Q: What does HSE06 give for InGa4P2As3 (Imm2) (-3% uniaxial strain along [010], other dimensions held)?
A: The theoretical min. direct gap is 1.664 eV, the E_strained − E_unstrained is 10.62 meV/atom and the tension-positive uniaxial stress is -4.715 GPa.

Q: What does SCAN give for tetragonal NiRb2H4 (I4/mmm)?
A: The theoretical electronic band gap is 1.50 eV.

Task: estimate the rMS-RPBEl result for trigonal ScLuTe2 (P-3m1) (remark: doubtful: the cell isn't fully relaxed).
Answer: theoretical electronic band gap 0.00 eV

Task: estimate the r²SCAN result for tetragonal Pd4MnSc3 (P4/mmm).
Answer: cell volume per atom 17.5 A^3/atom

Q: What does PBEsol give for orthorhombic Pt6Pd2Ru (Immm)?
A: The theoretical electronic band gap is 0.00 eV.

Task: estimate the rev-vdW-DF2 result for ReSeTe (P-1).
Answer: formation energy from the elements -0.22 eV atom⁻¹

Q: What does PBEsol+D3(BJ)-ATM give for MgSnSSe (P2/m) (at 9 GPa)?
A: The theoretical electronic band gap is 0.00 eV.

Q: What does HSE06 give for trigonal Al3PAsSb (P3m1) (same cell size and shape as Ga3PAsSb)?
A: The theoretical min. direct gap is 1.324 eV.

Q: What does PET-OMat-S (machine-learned potential) give for monoclinic Ti2FeTe4 (C2/m) (remark: without LO-TO splitting)?
A: The highest Γ-point phonon frequency is 247 cm⁻¹.

Task: estimate the HSE06+D3 result for triclinic C7H3ClN2O2 (P-1) (uniaxial strain ∥ [010]: +1.6%, transverse dimensions constant).
Answer: mean nearest-neighbor separation 1.222 Å, shortest O–X distance (X in the first shell) 1.221 Å and maximum first-shell O–neighbour separation r_max 1.221 Å

Q: What does MACE-MPA-0 (machine-learned potential) give for alpha-quartz SiO2?
A: The cell volume per atom is 13.4 A^3/atom.
When SiO2 (P3121) is measured, the volume is 12.54 Å³/atom (diffraction).

Task: estimate the r²SCAN result for tetragonal La5CSe4 (I4).
Answer: electronic DOS in a window of about ±0.2 eV centered on the Fermi energy 0.492 states/eV per atom, G_VRH 38.86 GPa, Hill-averaged Young's modulus 98.63 GPa, C11 149.4 GPa, C12 43.97 GPa and C13 26.65 GPa

Q: What does HSE06 give for cubic AgPt7 (Fm-3m) (remark: without LO-TO splitting)?
A: The highest Γ-point phonon frequency is 216 cm⁻¹.

Task: estimate the r²SCAN result for tetragonal BiNiPdSrSb (P4/nmm).
Answer: cell volume per atom 22.9 A^3/atom

Task: estimate the PBEsol result for Ga2Te3 (I41md).
Answer: density ρ 5.040 g/cc, mean nearest-neighbor separation 2.599 Å, lattice parameter a 7.654 Å, unit cell dimension c 11.75 Å and average of the 4 shortest interatomic distances from the Ga site 2.638 Å
In experiments on Ga2Te3 (sphalerite, F-43m), the density is 5.75 g/cm³.

Task: estimate the PBEsol result for monoclinic GaInZnSe2Te2 (C2) (remark: doubtful).
Answer: average electron effective mass 0.11 m0

Task: estimate the HSE12 result for tetragonal PdFeSb (P4/nmm) (uudd state).
Answer: theoretical electronic band gap 0.00 eV

Q: What does HSE06 give for rhombohedral ordered Hg0.4Zn0.6S (R3m) (uniaxially strained by -2% along [1-100])?
A: The theoretical electronic band gap is 1.56 eV.

Task: estimate the GW (G0W0@r2SCAN) result for monoclinic C14H8Se2 (P2_1/c) ((100) in-plane biaxial strain of -1%).
Answer: theoretical min. direct gap 4.102 eV

Task: estimate the r²SCAN result for orthorhombic ZnPb2S2Se (Cmc2_1).
Answer: average electron effective mass 0.39 m0

Task: estimate the MACE-MPA-0 (machine-learned potential) result for tetragonal Al5Cu2Ta (I4/mmm).
Answer: formation energy from the elements -0.24 eV atom⁻¹

Task: estimate the optPBE-vdW result for cubic VS (F-43m).
Answer: electronic DOS in a window of about ±0.2 eV centered on the Fermi energy 0.542 states/eV per atom, average band velocity magnitude at EF 4.006 10⁵ m/s, near-EF spin polarization -7.11 % and highest spin magnetic moment among all atomic sites 2.023 Bohr magnetons

Q: What does PET-OMAD-S (machine-learned potential) give for MgZnGe (P63/mmc)?
A: The G_VRH is 31.41 GPa, the Hill-averaged Young's modulus is 79.65 GPa, the C11 is 141.7 GPa, the C12 is 73.80 GPa, the C13 is 14.25 GPa and the C33 is 76.70 GPa.

Task: estimate the r²SCAN result for NbIrCo2 (Amm2).
Answer: formation energy from the elements -0.22 eV atom⁻¹

Q: What does r²SCAN give for orthorhombic Au2KAs (Cmcm)?
A: The formation energy from the elements is -0.40 eV atom⁻¹.

Q: What does PBEsol give for hexagonal SrNa4CS (P-6m2)?
A: The cell volume per atom is 23.3 A^3/atom.

Q: What does PBEsol give for tetragonal NbCrCN (P4/mmm) ((001) in-plane biaxial strain of +1.6%)?
A: The electronic DOS in a window of about ±0.4 eV centered on the Fermi energy is 0.377 states/eV per atom, the highest spin magnetic moment among all atomic sites is 2.410 Bohr magnetons, the E_strained − E_unstrained is 9.085 meV/atom and the average in-plane normal stress (+ tensile, − compressive) is 9.122 GPa.

Task: estimate the CAM-B3LYP result for triclinic C16H11ClO (P1) ((001) in-plane biaxial strain of -0.5%).
Answer: theoretical electronic band gap 5.78 eV

Q: What does vdW-DF give for rhombohedral Al4CuRh2 (R-3m) (remark: doubtful: it includes the strain energy of another functional's geometry)?
A: The formation energy from the elements is -0.70 eV atom⁻¹.

Q: What does PET-OMat-S (machine-learned potential) give for tetragonal Cu4Ni (I4/mmm)?
A: The compression modulus is 155 GPa.

Q: What does r2SCAN+rVV10 give for orthorhombic Ni5PdFeMn (Amm2)?
A: The cell volume per atom is 11.5 A^3/atom.

Q: What does r2SCAN+rVV10 give for VTe2 (P63mc) (+2.25% biaxial strain in the (0001) plane, other dimensions held)?
A: The electronic DOS in a window of about ±0.2 eV centered on the Fermi energy is 0.728 states/eV per atom, the near-EF spin polarization is 73.75 % and the highest spin magnetic moment among all atomic sites is 1.651 Bohr magnetons.